[DFT (PBEsol)] Na3TeF in Pm-3m, +1.5% biaxial strain parallel to (001): hole effective mass (harmonic mean over directions) = 0.765 m_0, strain-induced change in total energy = 1.529 meV atom⁻¹, mean biaxial stress (tension positive) = 0.955 GPa
[DFT (LDA)] NaTlIn2ICl3 in Pm (remark: doubtful: it includes the strain energy of another functional's geometry): ΔE_f = -1.09 eV/atom
[DFT (PBEsol)] barium scandium bismuth oxide Ba2ScBiO6 in P4/mmm, P4/mmm configuration, 33% heteroatomic pairs: volume = 14.7 A^3/atom
[TM] Ga2Al6P6BiSb in Cm, under 0.5 GPa: calculated band gap = 0.00 eV
[PET-OMAD-S (machine-learned potential)] GaAl4P4Bi in R3m: stiffness matrix element C44 = 29.69 GPa, ν (Hill average) = 0.302, polycrystalline longitudinal sound velocity = 5.467 km s⁻¹, v_t (polycrystal) = 2.910 km s⁻¹, Debye temperature from elastic constants = 344.2 K
[SCAN+rVV10] HgMnH6 in C2/m: volume = 10.0 A^3/atom
[DFT (r2SCAN)] MgPbZn2Se2S2 in Cm: ΔE_f = -0.88 eV/atom
[DFT (PBEsol)] intermetallic Cr2Ni2AgAu3 in Fmmm, in the Cr2Pd2AgAu3 lattice: density of states within about 0.2 eV of the Fermi energy = 0.764 states/eV per atom, DOS spin polarization near E_F = 77.54 %, polycrystalline shear modulus in the Voigt-Reuss-Hill approximation = 42.79 GPa, polycrystalline Young's modulus (Hill) = 113.7 GPa, maximum site-projected spin moment = 3.532 Bohr magnetons, ν (Hill average) = 0.328
[HSE06+D3] Al2TeSe in P-6m2: calculated band gap = 1.72 eV
[hybrid DFT (HSE06)] intermetallic BaRh3Zn2 in P6/mmm, -1.2% biaxial strain parallel to (0001): calculated band gap = 0.00 eV
[B1WC] Hf4SnS7Se3 in P3m1, +2.4% uniaxial deformation along [11-20]: calculated band gap = 1.26 eV
[DFT (r2SCAN)] Ba2Ga3Al4Ge in P-4m2: a = 4.597 Å, lattice constant c = 10.77 Å, crystallographic density D_x = 4.848 g/cc, mean nearest-neighbour (NN) spacing = 2.829 Å, shortest Ga nearest-neighbour distance = 2.642 Å, distance from Ga to its farthest first-shell neighbor = 2.696 Å
[LDA+U] strontium nickel tungsten oxide Sr2NiWO6 in I4/m: calculated band gap = 2.79 eV [observed: band gap = 3.17 eV (powder, diffuse reflectance)]
[mBJ] B7NP6 in I-4m2, -1.5% biaxial strain parallel to (001): calculated band gap = 1.38 eV
[optB88-vdW] titanium antimonide Ti5Sb in Cmmm: density of states within about 0.2 eV of the Fermi energy = 1.198 states/eV per atom
[r²SCAN-L] intermetallic ScPt6Ag in P4/mmm, +0.8% biaxial strain parallel to (001): volume = 16.2 A^3/atom